Calculated properties

PBEsol gives monoclinic strontium peroxide [C2/c] an average volume per atom of 14.8 Å^3/atom. As measured, SrO2 (I4/mmm) has a volume of 13.76 Å³/atom (diffraction).
r²SCAN gives orthorhombic TiAlNb2O8 [C222] an average volume per atom of 11.8 Å^3/atom.
r²SCAN gives tetragonal SrCaLa4In2N2 [I4/mmm] an average volume per atom of 26.9 Å^3/atom.
HSE06 predicts that cubic Sr3SbBr3 [Pm-3m] has an average volume per atom of 38.2 Å^3/atom.
PET-OMat-S (machine-learned potential) gives tetragonal Pb2SeTe [P4/nmm] (+0.8% biaxial strain in the (001) plane) an average volume per atom of 33.3 Å^3/atom.
PBEsol predicts that tetragonal MoHfFeAl [P4mm] has an average volume per atom of 15.2 Å^3/atom.
GFN1-xTB (tight binding) gives monoclinic Ge3SnC4 [Pm] an average volume per atom of 13.6 Å^3/atom.
vdW-DF-cx predicts that fluorite-type platinum dialuminide [Fm-3m] has an average volume per atom of 17.2 Å^3/atom. Experiment gives it a volume of 17.20 Å³/atom (diffraction).